When Mg5Pd (space group P-62m) is calculated with optB88-vdW (remark: without LO-TO splitting), the highest zone-center phonon frequency is 310 cm-1. When tetragonal InNbNi$_{2}$ (space group P4/mmm, tetragonal) is calculated with SevenNet-0 (machine-learned potential) (remark: without LO-TO splitting), the highest zone-center phonon frequency is 250 cm-1. When cubic Cr$_{6}$N$_{2}$PdPt (space group Fm$\bar{3}$m, cubic) (+2.25% [001]/[110] shear strain) is calculated with PBEsol (remark: doubtful: the cells may be in different spin or electronic states, so their differences needn't come from the stated change; without LO-TO splitting), the highest zone-center phonon frequency is 711 cm-1. When rhombohedral ordered YTe$_{0.5}$S$_{0.5}$ (space group R3m, rhombohedral) is calculated with PBEsol (remark: without LO-TO splitting), the highest zone-center phonon frequency is 313 cm-1. When rhombohedral Sb (space group R-3m) (-3% biaxial strain in the (10-10) plane) is calculated with PET-OMAD-S (machine-learned potential) (remark: without LO-TO splitting), the highest zone-center phonon frequency is 124 cm-1. Measurements on unstrained Sb (rhombohedral beta-phase (grey arsenic type), R-3m) find a highest zone-centre phonon of 149.2 cm⁻¹ (Raman spectroscopy). When orthorhombic Br$_{2}$H$_{5}$N (space group Imm2, orthorhombic) (external pressure of 4 GPa) is calculated with LDA (remark: without LO-TO splitting), the highest zone-center phonon frequency is 3128 cm-1. When orthorhombic BeHgMgS$_{3}$ (space group Imm2, orthorhombic) is calculated with r2SCAN (remark: without LO-TO splitting), the highest zone-center phonon frequency is 530 cm-1. We ran PBEsol on rhombohedral thallium hexafluoroarsenate (space group R$\bar{3}$, rhombohedral) (biaxially strained by +1.5% in the (11$\bar{2}$0) plane) (remark: without LO-TO splitting) and found that its highest zone-center phonon frequency is 645 cm-1. We ran MACE-MPA-0 (machine-learned potential) on monoclinic S$_{2}$Se$_{3}$Sn$_{6}$Te (space group P2/m, monoclinic) (remark: without LO-TO splitting) and found that its highest zone-center phonon frequency is 200 cm-1. When 1T-palladium diselenide (space group P$\bar{3}$m1, trigonal) (external pressure of 1 GPa) is calculated with optPBE-vdW (remark: without LO-TO splitting), the highest zone-center phonon frequency is 214 cm-1. In the lab, PdSe2 (orthorhombic puckered pentagonal layered, Pbca) at ambient pressure shows a highest zone-centre phonon of 271.5 cm⁻¹ (300 K, Raman). We ran r2SCAN on orthorhombic ordered Zn$_{0.25}$Hg$_{0.75}$Te (space group Amm2, orthorhombic) (remark: without LO-TO splitting) and found that its highest zone-center phonon frequency is 158 cm-1. When 1T-tantalum disulfide (space group P$\bar{3}$m1, trigonal) is calculated with rVV10 (remark: without LO-TO splitting), the highest zone-center phonon frequency is 360 cm-1. Measurements on TaS2 (2H, P63/mmc) find a highest zone-centre phonon of 404 cm⁻¹ (single crystal, 300 K, Raman spectroscopy).